{"formula": "BeAg₂SnSe₄", "sg": "I4̄, no. 82", "case": "Se-site Cl (ClSe), 1 in 16", "xc": "r2SCAN", "net spin moment of the cell [μB]": 1, "largest spin moment on one atom [μB]": 0.196}
{"formula": "PbSn₂Se₂Te", "sg": "P3m1, no. 156", "case": "(112̄0) slab, 6.5 Å film", "xc": "HSE06", "calculated smallest direct gap [eV]": 1.206}
{"formula": "Hg₃STe₂", "sg": "I4̄m2, no. 119", "xc": "PET-OMat-S (machine-learned potential)", "volume [Å³/atom]": 33.4}
{"formula": "LuPo (lutetium polonide)", "sg": "Fm3̄m, no. 225", "case": "Lu-site La (LaLu), 1 in 16", "xc": "vdW-DF2", "density of states within about 0.4 eV of the Fermi level [states/eV per atom]": 0.778}
{"formula": "ScPd₁₄Ag", "sg": "P4/mmm, no. 123", "case": "neutral O interstitial (Oᵢ), 32-atom cell", "xc": "r2SCAN+D3(BJ)", "density of states within about 0.4 eV of the Fermi level [states/eV per atom]": 1.056}
{"formula": "Y₂Zr₂N₃", "sg": "C2/m, no. 12", "case": "(001) slab, 11.1 Å film", "xc": "r2SCAN", "mean distance to the nearest neighbour [Å]": 2.226, "distance between the film's outermost nuclei [Å]": 9.222, "shortest distance between two atoms [Å]": 2.070}
{"formula": "Zr2Sn3Se10", "sg": "C2/m", "case": "sheet, 2 layers", "xc": "r2SCAN+D3(BJ)", "ionization potential [eV]": 6.20}
{"formula": "Sc₅Ru₄Au", "sg": "P4/mmm, no. 123", "case": "(101) slab, 9.4 Å film", "xc": "SOGGA", "work function [eV]": 3.41}
{"formula": "chalcopyrite zinc tin arsenide", "sg": "I4̄2d, no. 122", "xc": "HSE06", "calculated widest gap near the Fermi level [eV]": 0.729, "calculated gap between filled and empty levels [eV]": 0.729, "experiment": "band gap = 0.73 eV (chalcopyrite, at Γ)"}
{"formula": "PtPd₃Ni₄", "sg": "I4/mmm, no. 139", "case": "(100) slab, 5.7 Å film", "xc": "PBEsol", "calculated band gap [eV]": 0.00}
{"formula": "Zn₃Se₂Te", "sg": "Cc, no. 9", "case": "(010) slab, 12.3 Å film", "xc": "HSE06", "ionization potential [eV]": 6.06}
{"formula": "TiMo3Ga2C2", "sg": "P3m1", "xc": "PET-MAD-S 1.6 (machine-learned potential)", "formation energy [eV/atom]": -0.37}
{"formula": "BaPd3Ga2", "sg": "P6/mmm", "case": "Si substituting for Ga, 1 in 12", "xc": "r2SCAN+SOC", "density of states within about 0.4 eV of the Fermi level [states/eV per atom]": 0.352}
{"formula": "In₆Te₂Se₃S", "sg": "P3m1, no. 156", "case": "In-site Sn (SnIn) (site 6 of 6), 1 in 18", "xc": "PBEsol+D3", "remark": "doubtful: it includes the strain energy of another functional's geometry", "substitution energy [eV]": 0.91}
{"formula": "CsIn₃", "sg": "I4̄m2, no. 119", "xc": "PBEsol", "volume [Å³/atom]": 34.8, "experiment": "volume = 34.77 Å³/atom (diffraction)"}
{"formula": "BaPtSn₃", "sg": "I4mm, no. 107", "case": "Sn-site Sb (SbSn) (8-fold site), 1 in 15", "xc": "PET-MAD-S 1.6 (machine-learned potential)", "substitution energy [eV]": 0.02}